Ge2SSeTe2 (space group C2), on the lattice of Sn2SSeTe2 by PBEsol -> mean distance to the nearest neighbour 2.450 Å, mean distance from the Ge site to its 4 nearest neighbours 2.543 Å
Ga3InS6 (space group R3) by WC -> volume 19.1 Å³ per atom
tetragonal La3NiAg2 intermetallic (space group P4/mmm, tetragonal), at the lattice parameters of Y3NiAg2 by r2SCAN -> calculated band gap 0.00 eV
orthorhombic lithium zirconium oxide (Li2ZrO3) (space group Cmmm, orthorhombic) by SevenNet-0+D3(BJ) (machine-learned potential) (remark: without LO-TO splitting) -> highest zone-center phonon 632 cm⁻¹
monoclinic ordered In0.5Al0.5Se (space group Cc, monoclinic) by r2SCAN -> volume 27.5 Å³ per atom
orthorhombic calcium sulfide (CaS3) (space group Aea2, orthorhombic), under biaxial strain of -0.75% in the (001) plane by r2SCAN+D3(BJ)-ATM -> lowest optical phonon at the zone centre (negative if imaginary) -27.91 cm⁻¹
HfS2 (space group R-3m) by rVV10 (remark: without LO-TO splitting) -> highest zone-center phonon 321 cm⁻¹; vs measured: HfS2 (P-3m1): highest zone-centre phonon = 338 cm⁻¹ (Raman at room temperature)
rhombohedral magnesium iron fluoride (MgFeF6) (space group R-3, rhombohedral), under biaxial strain of +1.6% in the (0001) plane by r2SCAN (remark: doubtful: two programs disagree under PBEsol) -> magnetic moment 0.50 μB per atom
tetragonal TiRh2Ni intermetallic (space group P4/mmm, tetragonal) by SevenNet-l3i5 (machine-learned potential) (remark: without LO-TO splitting) -> highest zone-center phonon 247 cm⁻¹
TaWSSe3 (space group P3m1) by rVV10 -> density of states within about 0.2 eV of the Fermi level 0.495 states/eV per atom, shear modulus (Hill average) 28.54 GPa, Young's modulus (Hill average) 72.21 GPa, elastic constant C11 167.9 GPa, elastic constant C12 45.65 GPa, elastic constant C13 12.60 GPa
tetragonal HfAgZnIn intermetallic (space group P4mm, tetragonal) by LDA -> volume 17.4 Å³ per atom
La2SeF2Cl2 (space group R-3m), +1.2% uniaxial strain along [1-100] by r2SCAN+D3(BJ) -> calculated band gap 3.04 eV
monoclinic ordered Sn0.25Si0.375Ge0.375 (space group Cm, monoclinic) by r2SCAN -> density 4.579 g/cm³, mean distance to the nearest neighbour 2.462 Å, lattice constant a 15.23 Å, lattice constant b 4.088 Å, lattice constant c 7.094 Å, β of the conventional cell 117.6 °
orthorhombic tin germanide (SnGe5) (space group Imm2, orthorhombic), under biaxial strain of +4.5% in the (010) plane by LDA+SOC -> density of states within about 0.2 eV of the Fermi level 0.084 states/eV per atom
Pt2CuAl (space group P4/mmm) by WC -> density of states within about 0.2 eV of the Fermi level 0.186 states/eV per atom, mean Fermi velocity 5.935 10⁵ m/s
monoclinic Cd3AlGa2Sb3Te3 (space group Cm, monoclinic) by PBEsol -> formation energy -0.22 eV per atom